BaIrSiO6 in P312, -1% uniaxial strain along [11-20] / HSE03 / magnetization M: 0.3 μ_B/atom
tetragonal InRh2Si in P4/mmm / MACE-MPA-0 (machine-learned potential) / elastic modulus C44: 44.81 GPa / Hill-averaged Poisson ratio: 0.331 / longitudinal sound velocity v_l (polycrystalline): 5.064 km s⁻¹ / transverse elastic wave velocity in the polycrystal: 2.546 km s⁻¹ / elastic Debye temperature θ_D: 345.3 K
anti-CdI2-type dititanium oxide / GFN1-xTB (tight binding) / DOS within ~0.2 eV of E_F: 2.302 states/eV per atom / average v_F: 0.797 10⁵ m/s
trigonal GaAl3N4 in P3m1, under 20 GPa / HSE06 hybrid DFT / calculated energy band gap: 5.4 eV; vs experiment: Al0.75Ga0.25N (alloy, wurtzite, P63mc): band gap = 5.25 eV (film, 300 K, deep-UV photoluminescence)
orthorhombic Hf3RuN4 in Cmmm / r²SCAN+rVV10 / volume per atom: 11 A^3/atom
tetragonal Na2HfCl4Br2 in I4/m / HSE06 hybrid DFT / calculated smallest valence-to-conduction band gap at the same k-point: 4.878 eV
CsCuCdS2 in Cmme / PET-OMat-S (machine-learned potential) / volume per atom: 28 A^3/atom
orthorhombic potassium cyanide in Pmmn, applied [001]–[100] shear of +4.5% / r²SCAN+D3(BJ) / lowest optical-branch frequency at the BZ center (negative for an imaginary mode): 53.54 cm⁻¹ / orientationally averaged electronic relative permittivity ε_r,∞: 2.048 / polarization-averaged long-wavelength refractive index: 1.431; vs experiment: unstrained KCN (Fm-3m): refractive index = 1.41 (single crystal, at 589 nm, 298 K)
Pd2InSn in P4/mmm / LAK / volume per atom: 19 A^3/atom
rhombohedral In4AlAsP4 in R3m / r2SCAN meta-GGA / hole eff. mass (directional harmonic avg.): 0.204 m_e
tetragonal Ba2AgCuTe2F2 in P-4m2, under 1 GPa / M06-2X / calculated energy band gap: 5.1 eV
monoclinic Sn2SiN4 in P21/m / HSE06 hybrid DFT / calculated energy band gap: 2.5 eV
ZrNbMoN3 in P6322 / GGA-PBEsol / DOS within ~0.4 eV of E_F: 0.308 states/eV per atom / Hill-averaged shear modulus G_H: 179.6 GPa / Hill-averaged Young's modulus: 452.5 GPa / elastic modulus C11: 463.8 GPa / elastic modulus C12: 241.5 GPa / elastic modulus C13: 175.9 GPa
cubic NbTi2 in Fd-3m / DFT-LDA / calculated energy band gap: 0.0 eV; vs experiment: NbTi2 (phase not stated): band gap = 0 eV (a metal, no gap)
tetragonal Ti2Au3 in P4/nmm / HSE06 hybrid DFT / ΔE_f: -0.4 eV/atom
Fe3Ni3Sb2As in P-6 / r²SCAN+rVV10 (remark: not the ground state) / volume per atom: 15 A^3/atom
Ca2SnTe3 in P-3m1 / rev-vdW-DF2 / lowest optical-branch frequency at the BZ center (negative for an imaginary mode): 56.42 cm⁻¹
trigonal Zr2Sn2PtS10 in P-3m1 / PET-OMat-S+D3(BJ) (machine-learned potential) / compression modulus: 42 GPa
monoclinic LuTaSe4 in P2/c, -2% strain applied along the [010] axis / r2SCAN meta-GGA / volume per atom: 24 A^3/atom
rhombohedral NaLi4NBr2 in R-3m / PBEsol+D3(BJ) / calculated energy band gap: 1.7 eV
rhombohedral MgHg4S3Te2 in R3m / MACE-MPA-0 (machine-learned potential) / ΔE_f: -0.3 eV/atom
K2CaCl4 in C2/m, +2% biaxial strain in the (010) plane / MACE-MPA-0 (machine-learned potential) / strain energy E_s: 2.064 meV/atom / average in-plane stress (tensile positive): 0.507 GPa
monoclinic Y2Cu3Ga in Cm / r2SCAN meta-GGA / ρ_calc: 6.646 g/cm³ / nearest-neighbor distance averaged over all atoms: 2.628 Å / a: 9.881 Å / cell length b: 4.292 Å / c-axis length: 6.960 Å / conventional unit-cell parameter β: 132.1 deg
Zr2PtS4Se2 in C2/m / r2SCAN meta-GGA (remark: doubtful) / electron effective mass: 0.41 m_e
MoNiGe2 in P4mm / r2SCAN meta-GGA / volume per atom: 15 A^3/atom
rhombohedral Ga4NAs2P in R3m / r2SCAN meta-GGA / ΔE_f: -0.3 eV/atom
cubic sodium zinc antimonide in F-43m / HSE06 hybrid DFT / calculated smallest valence-to-conduction band gap at the same k-point: 0.806 eV
monoclinic NbOCl2Br in C2/m / rVV10 / lowest optical-branch frequency at the BZ center (negative for an imaginary mode): -111.2 cm⁻¹
Sn4PbGeS2Te4 in Cm / PET-OMat-S (machine-learned potential) / lowest optical-branch frequency at the BZ center (negative for an imaginary mode): 33.70 cm⁻¹
LiHSe in Cc, -0.8% uniaxial strain along [001] / GGA-PBEsol / strain energy E_s: 0.088 meV/atom / uniaxial tensile stress (negative in compression): -0.200 GPa
trigonal Nb2Ta4Mo3 in P-3m1 / GGA-PBEsol / lowest optical-branch frequency at the BZ center (negative for an imaginary mode): 97.25 cm⁻¹ / e-ph resistivity at room temperature (I ∥ ab): 10.27 micro-ohm cm / e-ph resistivity at room temperature (I ∥ c): 11.86 micro-ohm cm / electron-phonon interaction constant lambda: 0.524 / conduction-electron mean free path at room temperature: 6.610 nm
orthorhombic W4SiC3 in Fmm2 / PET-MAD-S 1.6 (machine-learned potential) / volume per atom: 12 A^3/atom